First-principles data

(11$\bar{2}$0)-oriented HfWCN surface in P3m1, #156, d$_{slab}$ = 7.4 Å
functional: DFT-LDA
WF: 4.00 eV

Pt$_{2}$Pd$_{2}$GeSi$_{3}$ in Pm, #6
functional: r2SCAN meta-GGA
DOS within ~0.4 eV of E$_{F}$: 0.249 states/eV per atom

Li$_{4}$Zn$_{4}$As$_{3}$P in P$\bar{4}$3m, #215
functional: PET-OMat-S (machine-learned potential)
volume per atom: 17.2 Å³ per atom

GeSi$_{4}$C$_{4}$Sn in Cm, #8, neutral point defect $\mathrm{C_{i}}$, simulation box of 30 atoms
functional: r2SCAN meta-GGA
maximum host-atom displacement Δr$_{max}$: 0.428 Å

(100)-oriented RuCoSi$_{2}$ surface in P2$_{1}$, #4, d$_{slab}$ = 4.6 Å
functional: DFT (PBEsol)
net magnetic moment μ: 0.00 μB/atom

InSe in Pnnm, #58
functional: DFT (PBE)
volume per atom: 28.8 Å³ per atom

GaBSb$_{2}$ in R3m, #160, point defect $\mathrm{Si_{Sb}}$ (next to 3 B and 1 Ga), 1 out of 14
functional: DFT (PBEsol)
substitutional energy: -0.13 eV

Hf$_{4}$As$_{2}$O$_{4}$BrCl in P1, #1
functional: DFT (PBE)
conduction-band effective mass: 0.99 mₑ

willemite-II Si$_{3}$N$_{4}$, point defect $\mathrm{Ga_{Si}}$, 1 out of 12
functional: DFT (PBEsol)
substitutional energy: 3.06 eV

(10$\bar{1}$0)-oriented GeTe surface in P6$_{3}$/mmc, #194, d$_{slab}$ = 18.4 Å
functional: r2SCAN meta-GGA
remark: doubtful
DOS within ~0.2 eV of E$_{F}$: 0.170 states/eV per atom

(010)-oriented TaW$_{2}$ surface in Fmmm, #69, d$_{slab}$ = 6.9 Å
functional: DFT (PBE)
WF: 4.85 eV

(110)-oriented TiRhCoAl surface in P4mm, #99, d$_{slab}$ = 4.2 Å
functional: r2SCAN meta-GGA
WF: 4.64 eV

MoGeSi in P2$_{1}$/m, #11
functional: PET-OMat-S (machine-learned potential)
E$_{form}$: -0.26 eV/atom

Ca$_{3}$Hg$_{3}$As$_{2}$P in P3, #143, point defect $\mathrm{Ge_{As}}$ (next to 6 Ca and 3 Hg), 1 out of 6
functional: DFT (PBE)
DOS within ~0.4 eV of E$_{F}$: 0.348 states/eV per atom

RuNi$_{2}$Si$_{6}$ in Immm, #71
functional: DFT (PBE)
a-axis length: 3.849 Å
lattice constant b: 5.574 Å
c-axis length: 11.69 Å
density: 5.123 g/cm^3
mean nearest-neighbour distance: 2.367 Å
shortest interatomic contact: 2.355 Å

LaYAl$_{2}$O$_{6}$ in R32, #155, neutral point defect $\mathrm{V_{La}}$, 40-atom supercell, referenced to the pure elements
functional: DFT-LDA
remark: doubtful: it includes the strain energy of another functional's geometry
defect formation energy: 13.64 eV

Ag$_{4}$AlIn$_{3}$ in P$\bar{6}$m2, #187
functional: PET-OMAD-S (machine-learned potential)
E$_{form}$: 0.00 eV/atom

(100)-oriented tetragonal HfO$_{2}$ surface, d$_{slab}$ = 10.8 Å
functional: r2SCAN meta-GGA
theoretical E$_{g}$ (direct): 4.410 eV
measured: bulk HfO2 (monoclinic, P21/c): smallest direct gap 5.61 eV (powder, 300 K, diffuse reflectance)

GaAlO$_{3}$ in R32, #155, point defect $\mathrm{N_{O}}$ (site 2 of 2), with 16.7% nitrogen
functional: mBJ
net spin magnetisation per cell: 1 μ_B
largest on-site spin moment: 0.594 μ_B

MgAg3 in I4/mmm, (100) surface, 8.2 Å film
functional: DFT (PBE)
WF: 3.75 eV

GeSiS4 in I-4, neutral Si-on-S antisite, 30-atom cell, from the pure elements
functional: DFT (PBE)
defect formation energy: 2.74 eV

(110)-oriented zinc-blende SiC surface, d$_{slab}$ = 6.2 Å, hydrogen termination
functional: PBE+D3(BJ)
remark: doubtful: it includes the strain energy of another functional's geometry
γ (relative to bulk and molecular H$_{2}$): 0.212 J m⁻²

InS in Pnnm, #58, point defect $\mathrm{Pb_{In}}$, with 25% lead
functional: r2SCAN+rVV10
theoretical gap between the highest occupied and lowest unoccupied levels: 0.000 eV

V$_{3}$NbO$_{10}$ in Amm2, #38
functional: RPBE
remark: doubtful: it includes the strain energy of another functional's geometry
E$_{form}$: -2.25 eV/atom

ZrHfC$_{2}$ in P4/mmm, #123
functional: DFT (PBEsol)
DOS within ~0.4 eV of E$_{F}$: 0.154 states/eV per atom

(001)-oriented NaCl-type InTe surface, d$_{slab}$ = 15.7 Å
functional: r2SCAN+SOC
theoretical bandgap: 0.00 eV
measured: bulk InTe (tetragonal TlSe-type, I4/mcm): band gap 0.4 eV (77 K, scanning tunnelling spectroscopy)

CsTlSnCl$_{6}$ in F$\bar{4}$3m, #216
functional: r2SCAN meta-GGA
density: 4.125 g/cm^3
mean nearest-neighbour distance: 2.712 Å
mean bond length at the Tl site for 12-fold coordination: 3.625 Å
mean bond length at the Cs site for 12-fold coordination: 3.625 Å

GaAl3N4 in P-43m, neutral Ga vacancy, 32-atom cell, from the pure elements
functional: DFT (PBEsol)
defect formation energy: 7.60 eV

PdAuSn2, (10-10) film, about 15 Å thick, with In for the outermost Sn
functional: DFT (PBE)
mean nearest-neighbour distance: 2.756 Å
thickness excluding van der Waals radii: 12.89 Å
nearest-neighbour distance from a substitution site to the rest of the slab: 2.719 Å

Bi$_{2}$Sb$_{4}$Te$_{5}$Se in P3m1, #156
functional: PBE+D3(BJ)
volume per atom: 31.2 Å³ per atom

Sr$_{5}$CdO$_{6}$ in Pmmm, #47
functional: PBE+D3
remark: doubtful
direction-averaged hole mass m$_{h}$ (harmonic mean): 1.299 mₑ

LiPbOI in C2/m, #12, neutral point defect $\mathrm{V_{I}}$, 24-atom supercell, referenced to the pure elements
functional: LAK
remark: doubtful: it includes the strain energy of another functional's geometry
defect formation energy: 3.36 eV